Calculations on CdZrSi2O7 (space group C2) (-4.5% uniaxial strain along [100], other dimensions held) with DFT (PBEsol) yield a hole conductivity effective mass (directional harmonic mean) of 2.309 m_0, a strain energy of 21.95 meV/atom and a σ (uniaxial, tension positive) of -12.72 GPa.
With hybrid DFT (HSE06), we obtain for WO3 (space group P4/nmm) (+2.25% shear strain between [001] and [100]) a calculated band-gap energy of 1.7 eV. As measured, unstrained WO3 (phase not stated) has a band gap of 2.6 eV (direct).
Calculations on K2NiF4-type Ca2SiO4 with DFT (PBEsol) yield a ΔHf of -3.1 eV per atom. In the lab, Ca2SiO4 (P21/c) shows a formation enthalpy of -2308 kJ/mol (powder, 298 K, high-temperature oxide melt solution calorimetry).
Calculations on ordered ZnS0.75Te0.25 (space group Pm, no. 6) with DFT (PBEsol) yield an average Zn-site bond length (4 nearest neighbors) of 2.403 Å.
Calculations on Nb3V5Pt (space group Imm2, no. 44) with optPBE-vdW yield a calculated band-gap energy of 0.0 eV.
Calculations on Ba3Mg2Cu2Bi4 (space group P-3m1, no. 164) (under biaxial strain of +1% in the (0001) plane) with DFT (r2SCAN) (remark: doubtful: the gap is so narrow that the bands may be crossed or inverted) yield a calculated band-gap energy of 0.1 eV.
With optB88-vdW, we obtain for CuMoO4 (space group Cmcm, no. 63) ([100] axis strained uniaxially by +2.4%) a total magnetic moment per atom of 0.2 Bohr magnetons per atom.
Calculations on SbTiO3 (space group R3m, no. 160) with RPA@r2SCAN yield a ΔHf of -2.1 eV per atom.
With DFT (r2SCAN), we obtain for MnSn2TaO8 (space group Cmm2, no. 35) a total magnetic moment per atom of 0.3 Bohr magnetons per atom.
With rVV10, we obtain for C20H14N2 (space group P-1) (at 2 GPa) (remark: doubtful: the cell isn't fully relaxed) a hole conductivity effective mass (directional harmonic mean) of 2.573 m_0.
Calculations on Zr2Ti3Si4 (space group P2_1/c, no. 14) with PET-OMAD-S (machine-learned potential) yield a lowest zone-centre optic mode frequency (negative when imaginary) of 146.3 1/cm.
Calculations on PbSb2O6 (space group P-31m) (-0.75% uniaxial strain along [1-100]) with DFT (PBEsol) yield a static εr of 16.
Calculations on CsMg2Zn2Bi3 (space group R-3m, no. 166) with DFT (PBEsol) yield a calculated band-gap energy of 0.0 eV.
With DFT (r2SCAN), we obtain for LiYTi2O6 (space group R3, no. 146) (with the lattice vectors of LiScTi2O6) a calculated direct gap Eg,dir of 3.650 eV.
With DFT (r2SCAN), we obtain for Bi2SbS2 (space group C2/m, no. 12) (under biaxial strain of +3% in the (001) plane) a strain energy of 7.655 meV/atom and an average of the two in-plane principal stresses (tension taken as positive) of 1.365 GPa.
With DFT (r2SCAN), we obtain for rhombohedral Lu6MoO12 (space group R-3, no. 148) ([0001] axis strained uniaxially by -2%) a mean ε_trans of 0.519 %.
Calculations on LaV2O6 (space group C2/m) (+3% biaxial strain in the (010) plane, other dimensions held) with DFT (PBEsol) yield an average distance from each atom to its closest neighbor of 1.818 Å, a shortest V–X distance (X in the first shell) of 1.648 Å and a longest V bond length in the first coordination shell of 1.962 Å.
With DFT (LDA), we obtain for PtSe2 (space group R-3m, no. 166) a density of states within about 0.2 eV of the Fermi energy of 0.092 states/eV per atom.
With r2SCAN+SOC, we obtain for CrSnO2 (space group P63/mmc) (spins up-down-up-down) a highest spin magnetic moment among all atomic sites of 2.906 μB, a maximum absolute site-resolved orbital moment m_orb of 0.026 μB and a total energy with respect to the solution started from parallel spins of 2.176 meV per Cr atom.
With WC, we obtain for AuIn2 (space group Fm-3m, no. 225) (under biaxial strain of -1.5% in the (110) plane) a density of states within about 0.2 eV of the Fermi energy of 0.342 states/eV per atom and an average band velocity magnitude at EF of 11.54 10⁵ m/s.
Calculations on VCr2InB4 (space group Pmmm) with DFT (r2SCAN) yield a bulk modulus K of 216 GPa.
Calculations on TiOsFeAl (space group F-43m, no. 216) (under biaxial strain of +3.6% in the (001) plane) with HSE12s yield a total magnetic moment per atom of 0.8 Bohr magnetons per atom.
Calculations on TiC (space group P6_3/mmc, no. 194) (at a pressure of 8 GPa) with DFT (r2SCAN) yield a lattice parameter along the a axis of 3.008 Å, a c of 5.321 Å, a theoretical density of 4.769 g/cm^3, an average distance from each atom to its closest neighbor of 2.188 Å, a shortest C–X distance (X in the first shell) of 2.188 Å and a longest C bond length in the first coordination shell of 2.188 Å. In experiments on TiC (cubic, Fm-3m) at ambient pressure, the density is 4.938 g/cm³. In experiments on TiC (hexagonal martensite, P63/mmc) at ambient pressure, a = 3.06 Å (deformation-induced martensite).
With DFT (r2SCAN), we obtain for NaTaF6 (space group P4_2/mcm, no. 132) ([001], [110] shear strain component = +2.25%) (remark: doubtful) an electron effective mass m* of 6.40 m_0.
Calculations on ordered In0.875Al0.125As (space group Amm2, no. 38) with DFT (PBEsol) yield a volume per atom of 27 Å3/atom.
Calculations on orthorhombic Mo2C (under biaxial strain of +0.5% in the (100) plane) with HISS yield a volume per atom of 12 Å3/atom.
With DFT (r2SCAN), we obtain for MnPd2 (space group Fmmm) a volume per atom of 15 Å3/atom.
With DFT (r2SCAN), we obtain for V3GeC (space group Cmcm) a ΔHf of -0.6 eV per atom.
Calculations on HfIrAg (space group Cmcm) (on the lattice of HfIrCu) with r2SCAN+rVV10 yield a density of states within about 0.2 eV of the Fermi energy of 0.372 states/eV per atom.
With PBEsol+DMFT, we obtain for BaLaFeSbO6 (space group Cm, no. 8) a maximum long-time d-shell magnetic moment in the paramagnetic phase of 3.823 μB and a maximum short-time (τ = 0) d-shell moment of 3.848 μB.
Calculations on CaOF (space group C2/m, no. 12) with mBEEF (remark: doubtful: it includes the strain energy of another functional's geometry) yield a ΔHf of -3.2 eV per atom.
Calculations on ZnTlN3O6 (space group R3, no. 146) with DFT (r2SCAN) (remark: doubtful) yield a hole conductivity effective mass (directional harmonic mean) of 1.549 m_0.